* Sn3SeTe2 (I4/mmm): PET-OMAD-S (machine-learned potential) volume 29.5 Å³ per atom
* alpha-quartz GeO2 (P3221): DFT (PBEsol) (remark: without LO-TO splitting) highest zone-center phonon frequency 903 cm⁻¹ [measured: highest zone-centre phonon = 960 cm⁻¹ (Raman)]
* TaWMo2N4 (Pmm2): PET-OMAD-S (machine-learned potential) bulk modulus 337 GPa
* ordered Hf0.375Zr0.625N (P3m1): MACE-MPA-0 (machine-learned potential) shear modulus (Hill average) 145.7 GPa, Young's modulus (Hill average) 364.7 GPa, elastic constant C11 454.1 GPa, elastic constant C12 135.0 GPa, elastic constant C13 131.6 GPa, elastic constant C33 499.7 GPa
* FeCoNi (Imm2), +1% uniaxial strain parallel to [010]: DFT (PBEsol) net magnetic moment 1.59 μB per atom [measured: unstrained Fe0.333Co0.333Ni0.333 (alloy, Fm-3m): saturation moment per atom = 1.702 μB (5 K, SQUID magnetometry)]
* Sr2BiNbO6 (P4/mmm): SevenNet-l3i5 (machine-learned potential) volume 15.6 Å³ per atom
* GeSi2O6 (C222), (100) biaxial strain, ε_∥ = +3.6%, ε_⊥ = 0: DFT (PBEsol) mean distance to the nearest neighbour 1.655 Å, shortest distance from Ge to its first shell of neighbours 1.760 Å, longest distance from Ge to its first shell of neighbours 1.760 Å
* Ag2CoMnO4 (I-4m2): DFT (PBEsol) net magnetic moment 0.72 μB per atom
* Rb3TaO8 (I-42m), keeping the K3TaO8 lattice: HSE06@PBE calculated band gap 5.74 eV
* Sc2PCl2I, two-dimensional (2D) nanosheet, ε_biax = +3% in plane: DFT (PBE) ionization potential 4.87 eV
* wurtzite indium monoantimonide (P63mc), -2% biaxial strain parallel to (0001): DFT (PBEsol) volume 33.5 Å³ per atom [measured: unstrained InSb (F-43m): volume = 33.85 Å³/atom (diffraction)]
* Fe4GeSi3 (R3): MACE-MPA-0 (machine-learned potential) bulk modulus 172 GPa